## ScInAlN3 (P-3m1)
DFT-r2SCAN results
remark: doubtful
κph ∥ c at room temperature: 6.455 W m-1 K-1

## YCuMnGe2 (I-4m2), +1.5% strain along [110], no Poisson relaxation
DFT-PBEsol results
magnetic moment per atom: 0.62 μB/atom

## Al2NP (Pmn21), (001) in-plane biaxial strain of +2%
PET-MAD-S 1.6 (machine-learned potential) results
volume per atom: 15.0 Å3/atom

## In2SeBr2Cl2 (Fmmm)
r²SCAN+SOC results
electron band mass: 0.70 mₑ

## ordered BiOBr0.5I0.5 (P4mm)
PET-OMat-S+D3(BJ) (machine-learned potential) results
bulk modulus B: 37 GPa

## ordered Ba0.25Sr0.75Te (Pm-3m)
MS2 results
theoretical minimum vertical band gap: 1.982 eV

## CuIn2 (P4/mmm)
DFT-r2SCAN results
DOS within ~0.2 eV of EF: 0.332 states/eV per atom
mean carrier speed at the Fermi energy: 11.97 10⁵ m/s
direction-averaged ωp: 8.363 eV
ωp (basal plane): 7.962 eV
intraband plasma energy for polarisation parallel to the c axis: 9.113 eV
product of resistivity and electron mean free path, averaged over directions: 9.459 10⁻¹⁶ Ω m²

## ordered In0.25Ga0.5Al0.25P (P-42m), (001) in-plane biaxial strain of +0.5%
GFN1-xTB (tight binding) results
strain energy per atom: 0.349 meV/atom
mean in-plane stress σ∥ (positive = tensile): 0.488 GPa

## InAuSn (I4/mmm)
DFT-r2SCAN results
formation energy per atom: -0.03 eV per atom

## La4Ti3O12 (R-3), (0001) in-plane biaxial strain of +0.75%
DFT-PBEsol results
volume per atom: 12.2 Å3/atom
experiment: unstrained La4Ti3O12 (R-3): volume 12.33 Å³/atom (diffraction)

## B6Sb5P (P31m), under +4.5% shear between [11-20] and [0001]
DFT-HSE06 results
theoretical minimum vertical band gap: 1.606 eV

## Pb2SnSe2Te (P-3m1)
HISS results
theoretical band gap: 0.62 eV

## TiSiO4 (I-4m2), on the lattice of TiGeO4
DFT-HSE06 results
theoretical minimum vertical band gap: 3.828 eV

## BaAu (P63/mmc)
DFT-PBEsol results
DOS within ~0.2 eV of EF: 0.619 states/eV per atom
mean carrier speed at the Fermi energy: 4.947 10⁵ m/s
Hill-averaged shear modulus GH: 15.42 GPa
VRH-averaged elastic modulus E: 40.95 GPa
stiffness matrix element C11: 56.73 GPa
stiffness matrix element C12: 30.71 GPa

## ordered Sn0.5Si0.5PbO4 (Immm), with the lattice vectors of SnGe2SiO8
TM results
theoretical minimum vertical band gap: 1.881 eV

## ZrHfCN (I-4m2)
DFT-PBEsol results
stiffness matrix element C33: 549.6 GPa
stiffness matrix element C44: 171.8 GPa
VRH Poisson's ratio: 0.202
aggregate compressional wave velocity VP: 7.133 km s⁻¹
transverse acoustic velocity vT in polycrystalline form: 4.361 km s⁻¹
ΘD (elastic): 625.3 K

## MgYNO (Pmc21)
DFT-r2SCAN results
electron band mass: 0.32 mₑ

## YZnPO (P4/nmm)
LAK results
remark: doubtful: it includes the strain energy of another functional's geometry
formation energy per atom: -2.05 eV per atom

## NbW3 (P4/mmm)
DFT-r2SCAN results
volume per atom: 16.3 Å3/atom

## TiRhNiCu (Pmmm)
OFR2 results
formation energy per atom: -0.49 eV per atom

## Ge5HfN8 (R-3m)
DFT-r2SCAN results
lowest optical-branch frequency at the BZ center (negative for an imaginary mode): 84.67 1/cm
average lattice thermal conductivity at room temperature: 11.26 W m-1 K-1
lattice thermal conductivity κ⊥ (normal to c) at room temperature: 10.63 W m-1 K-1
average κL at room temperature (isotopically pure): 11.51 W m-1 K-1

## CaLu2Au3 (P4/mmm)
PET-MAD-S 1.6 (machine-learned potential) results
lowest optical-branch frequency at the BZ center (negative for an imaginary mode): 38.42 1/cm

## TiAl2Si (I4/mmm), with the lattice vectors of ZrAl2Si
DFT-r2SCAN results
ρλ figure of merit for basal-plane transport: 16.16 10⁻¹⁶ Ω m²
out-of-plane (c-axis) ρλ product: 13.61 10⁻¹⁶ Ω m²

## SrCaAl (P4/nmm)
DFT-r2SCAN results
formation energy per atom: -0.11 eV per atom

## CaO (P42/mnm)
WC results
theoretical minimum vertical band gap: 3.115 eV
experiment: CaO (Fm-3m): smallest direct gap 7.08 eV (assigned to Γ though others put the least direct gap at X, at an unstated temperature)

## PtNi2Cu3 (P-6m2)
MACE-MPA-0 (machine-learned potential) results
remark: without LO-TO splitting
highest phonon wavenumber at q = 0 (without LO–TO splitting): 249 1/cm

## CaFeBiHfO6 (R3)
DFT-r2SCAN results
remark: not the ground state
mh* (harmonic average over directions): 1.835 mₑ
ω_max(Γ) of the simulation cell: 651.8 1/cm
highest spin moment of any atom: 4.004 Bohr magnetons
mixing energy relative to CaBi2HfO6 and CaFe2HfO6 in the R3 structure: 21.67 meV/atom

## LiAgHgSiSe3Te (P1)
optB88-vdW results
formation energy per atom: -0.41 eV per atom

## ScZnIn2 (P4/mmm)
DFT (LDA) results
DOS within ~0.2 eV of EF: 0.341 states/eV per atom
mean carrier speed at the Fermi energy: 7.621 10⁵ m/s

## MgCdHgSe3 (Cm)
DFT (LDA) results
mh* (harmonic average over directions): 0.165 mₑ

## In2WO6 (P-31m)
SevenNet-0+D3(BJ) (machine-learned potential) results
bulk modulus B: 193 GPa

## Cd2MnS3 (P63mc), (11-20) biaxial strain, ε∥ = +3%, ε⊥ = 0
PET-OMat-S (machine-learned potential) results
remark: not the ground state; without LO-TO splitting
highest phonon wavenumber at q = 0 (without LO–TO splitting): 285 1/cm